Computed values

When a neutral In interstitial in InGaAl4As6 (space group P2) (24-atom cell, from the pure elements) is calculated with PET-OMat-S (machine-learned potential), the formation energy is 2.68 eV.

We ran PET-MAD-S 1.6 (machine-learned potential) on the (010) facet of AlB3N3P (space group Cm, monoclinic) (slab thickness = 5.6 Å) and found that its surface energy per unit area is 1.07 J/m².

When Co2NiPtSi8 (space group I4/mmm, tetragonal) is calculated with SCAN (remark: doubtful: it includes the strain energy of another functional's geometry), the formation energy from the elements is -0.47 eV per atom.

We ran PBE on a Hg_{In} center in Cu2InAlO4 (space group R-3m, rhombohedral) (on 1 of 4 sublattice sites) and found that its net spin magnetisation per cell is 0.999 Bohr magnetons and its largest single-site spin moment (m_max) is 0.088 Bohr magnetons.

We ran SevenNet-l3i5 (machine-learned potential) on MgSiO3 (space group C2/m) and found that its bulk modulus B0 is 119 GPa. Measurements on MgSiO3 (perovskite, Pnma) find a bulk modulus of 264 GPa (single crystal, Brillouin scattering).

We ran PBE on the (100) facet of SrCa5 (space group C2/m, monoclinic) (slab thickness = 13.0 Å) and found that its workfunction is 2.88 eV.

We ran PBEsol on In4PAs3 (space group Cm) and found that its calculated band gap is 0.00 eV.

When the (001) facet of silver pertechnetate (space group I41/a, tetragonal) (slab thickness = 11.1 Å) is calculated with PBE, the E_vac − E_VBM is 6.84 eV.

We ran PBE on a Ru_{Co} center in TaMoCo4 (space group F-43m, cubic) (on 1 of 16 sublattice sites) (remark: doubtful: it includes the strain energy of another functional's geometry) and found that its substitution energy E_sub is 0.23 eV.

We ran PBE on a V_{Ir}^× center in Al2Ir (space group P4/mmm, tetragonal) (24-atom supercell) and found that its electronic DOS in a window of about ±0.4 eV centered on the Fermi energy is 0.362 states/eV per atom.

We ran r2SCAN on the (10-10) facet of delta-AuSn (space group P63/mmc, hexagonal) (slab thickness = 3.8 Å) and found that its calculated band gap is 0.00 eV. In the lab, bulk AuSn (B8_1, P63/mmc) shows a band gap of 0 eV (a metal, no gap).

When a neutral N vacancy (site 3 of 4) in Ge3Si3N8 (space group C2) (28-atom cell) is calculated with PBEsol, the mean outward relaxation of the nearest neighbours around the defect is -0.056 Å and the largest displacement magnitude among host-lattice atoms is 0.285 Å.

We ran LDA on a V_{S}^× center in zinc-blende ZnS (32-atom supercell) and found that its calculated widest band gap in the vicinity of the Fermi level is 2.201 eV and its calculated E_gap (HOMO-LUMO) is 2.201 eV. Measurements on undoped ZnS (sphalerite, F-43m) find a band gap of 3.67 eV.

We ran HSE06@PBE on the (100) facet of ordered In0.4Al0.6P (space group Imm2, orthorhombic) (slab thickness = 4.0 Å) and found that its calculated min. direct gap is 2.806 eV.

We ran r2SCAN on Sc4AlInN6 (space group C2/m) and found that its bulk modulus B0 is 213 GPa.

We ran r2SCAN on the (100) facet of rutile tin dioxide (space group P42/mnm, tetragonal) (slab thickness = 9.7 Å) and found that its CBM depth below vacuum is 6.48 eV. When SnO2 (P42/mnm) is measured, the electron affinity is 4.9 eV.

We ran PBEsol+D3 on the (110) surface of InGa2P3 (space group Cmc21) (7.8 Å film) (remark: doubtful: it includes the strain energy of another functional's geometry) and found that its surface energy per unit area is 0.85 J/m².

We ran PBEsol+D3 on ordered Si0.75Ge0.25O2 (space group P1, triclinic) (remark: doubtful: it includes the strain energy of another functional's geometry) and found that its formation energy referenced to the P1 phases of SiO2 and GeO2 is 4.610 meV atom⁻¹.

We ran HSE06 on a Ni_{Fe} center in Sr3Fe2O5Br2 (space group I4/mmm, tetragonal) (on 1 of 4 sublattice sites) (remark: not the ground state) and found that its net spin magnetisation per cell is 14 Bohr magnetons and its largest single-site spin moment (m_max) is 3.811 Bohr magnetons.

When the (110) facet of ordered Sc0.5In0.5N (space group P4/mmm, tetragonal) (slab thickness = 9.1 Å) is calculated with r2SCAN (remark: doubtful: it includes the strain energy of another functional's geometry), the surface energy per unit area is 1.08 J/m².

We ran rev-vdW-DF2 on the (110) facet of HfPdBi (space group I4mm, tetragonal) (slab thickness = 11.9 Å) and found that its surface energy per unit area is 1.20 J/m².

When a Pb_{Bi} center in LuNiBi (space group I-4m2, tetragonal) (-1% biaxial strain in the (001) plane, 1/8 doping) is calculated with PET-OMAD-S (machine-learned potential), the substitution energy E_sub is 0.43 eV.

We ran PBE on the (100) facet of LaCoSi (space group P4/nmm, tetragonal) (slab thickness = 4.1 Å) and found that its largest single-site spin moment (m_max) is 0.000 Bohr magnetons.

We ran PET-MAD-S 1.6 (machine-learned potential) on Cs3RbAu4 (space group Im-3m) and found that its formation energy from the elements is -0.32 eV per atom.

When the (110) facet of chalcopyrite copper gallium diselenide (slab thickness = 5.9 Å) is calculated with PBE, the E_vac − E_VBM is 5.18 eV.

When the (001) facet of monoclinic zirconia (slab thickness = 5.3 Å) is calculated with rSCAN, the CBM depth below vacuum is 3.10 eV. When ZrO2 (phase not stated) is measured, the electron affinity is 2.07 eV.

When the (001) facet of sodium magnesium fluoride (space group Pnma, orthorhombic) (slab thickness = 10.7 Å) is calculated with PBEsol+D3(BJ), the CBM depth below vacuum is 2.01 eV.

We ran PBE on the (11-20) surface of rhombohedral LaGaO3 (space group R-3c) (8.4 Å film) and found that its CBM depth below vacuum is 3.49 eV.

When titanium dioxide (space group P3121, trigonal) is calculated with PBE, the cell volume per atom is 20.1 Å3/atom. In the lab, TiO2 (P42/mnm) shows a volume of 10.41 Å³/atom (diffraction).

When ordered AlAs0.25Sb0.75 (space group Cm, monoclinic) is calculated with PBEsol, the orientationally averaged effective hole mass (harmonic average) is 0.186 m_0, the shear modulus (VRH average) is 30.75 GPa, the E_VRH is 78.25 GPa, the Hill-averaged Poisson ratio is 0.273 and the Vickers hardness (empirical model) is 4.643 GPa.

When an isolated sheet of Hf3VSe8 (space group C2/m, monoclinic) (1 monolayer) is calculated with PBE+D3(BJ) (remark: doubtful), the electronic DOS in a window of about ±0.2 eV centered on the Fermi energy is 0.495 states/eV per atom.

We ran PBE on a C_{i}^× center in Ti2CO (space group R-3m, rhombohedral) (28-atom supercell) and found that its electronic DOS in a window of about ±0.4 eV centered on the Fermi energy is 0.383 states/eV per atom.